DFT results

In experiments on K3NpO2F5 (I41/a), the volume is 17.12 Å³/atom (diffraction).
Task: estimate the r2SCAN result for K$_3$NpO$_2$F$_5$ (space group I4$_1$/a, #88).
Answer: volume 16.9 Å³/atom

Task: estimate the r2SCAN+rVV10 result for rhombohedral Rb4Y3UTe8 (space group No. 166).
Answer: volume 37.4 Å³/atom

Q: What does r2SCAN give for Mn3Pt4Cu (space group Pmmm)?
A: The volume is 14.4 Å³/atom.

Q: What does r2SCAN give for VPd$_6$Ga (space group P4/mmm, #123)?
A: The volume is 14.6 Å³/atom.

Task: estimate the r2SCAN result for Mg4MoRh5 (space group P4/mmm).
Answer: volume 14.6 Å³/atom

Task: estimate the r2SCAN+U+rVV10 result for KAgFeCl$_5$ (space group C2/c, #15).
Answer: volume 27.2 Å³/atom

Q: What does r2SCAN+rVV10 give for La$_8$As$_3$Te$_4$Se (space group R$\bar{3}$m, #166)?
A: The volume is 31.4 Å³/atom.

Task: estimate the r2SCAN+U+rVV10 result for PbCoBr$_4$ (space group Cmcm, #63).
Answer: volume 32.4 Å³/atom

Task: estimate the r2SCAN result for BaPtZn$_2$Ge (space group I4mm, #107).
Answer: volume 21.2 Å³/atom

Task: estimate the r2SCAN result for Fe$_3$Rh$_2$ (space group P4/mmm, #123).
Answer: volume 13.1 Å³/atom

Task: estimate the r2SCAN result for CrCoZn$_2$ (space group P4mm, #99).
Answer: volume 12.8 Å³/atom

Task: estimate the r2SCAN result for SrMg$_4$Al (space group Pmma, #51).
Answer: volume 26.4 Å³/atom

Q: What does r2SCAN give for Mg$_4$Pd$_5$Sb$_4$ (space group R3m, #160)?
A: The volume is 19.7 Å³/atom.

Task: estimate the r2SCAN+rVV10 result for KAuH$_2$Cl$_8$ (space group P$\bar{1}$, #2).
Answer: volume 24.1 Å³/atom

Task: estimate the r2SCAN result for Ca$_2$Pd$_3$GaAl$_4$ (space group P$\bar{4}$m2, #115).
Answer: volume 19.1 Å³/atom

Q: What does r2SCAN give for LaRh$_4$O$_8$ (space group R$\bar{3}$m, #166)?
A: The volume is 13.7 Å³/atom.